Computed values

At the r2SCAN+D4 level, BPH3F5 in R3m shows a magnetization M of 0.0 μ_B/atom.
According to DD-r2SCANH with spin-orbit coupling, rhombohedral Ba3SeF4 in R-3m, No. 166 has a theoretical bandgap of 5.4 eV.
At the PBE level, rhombohedral MnO in R-3m, No. 166 shows a site magnetic moment (max.) of 4.04 Bohr magnetons, a magnetic polarization J of 0.00 T and a FM stabilisation energy against the most favourable competing order of -163 meV per magnetic atom. Experimentally, it has an ordered moment of 4.61 μB (for Mn, 2 K, neutron powder diffraction).
At the r2SCAN+U level, monoclinic Li2FeCrO4 in P2/m, No. 10 shows a magnetization M of 0.0 μ_B/atom.
At the HSE06 level, double perovskite La2NiRuO6 shows a formation enthalpy of -2.5 eV/atom.
According to r2SCAN, tetragonal Fe2As in P4/nmm, No. 129 has a K_0 of 106 GPa. In the lab, it shows a bulk modulus of 168.6 GPa (high-pressure synchrotron X-ray diffraction).
At the r2SCAN level, CrAs2O7 in C2 (remark: the magnetic order is undecided) shows a site magnetic moment (max.) of 1.68 Bohr magnetons, a magnetic polarization J of 0.20 T and a FM stabilisation energy against the most favourable competing order of 1 meV per magnetic atom.
According to PBE, Sc3TlB in Pm-3m has a formation enthalpy of -0.4 eV/atom.
At the HSE06 level, tetragonal K4NaTe3 in I4/m, No. 87 shows a theoretical bandgap of 0.8 eV.
According to PBE, Gd3O4 in C2/m has a formation enthalpy of -3.2 eV/atom.
At the r2SCAN+U+rVV10 level, monoclinic RbCoCl4 in C2/c, No. 15 shows a D_calc of 3.23 g cm⁻³.
At the r2SCAN level, Na2Au3In in R-3m shows a magnetization M of 0.0 μ_B/atom.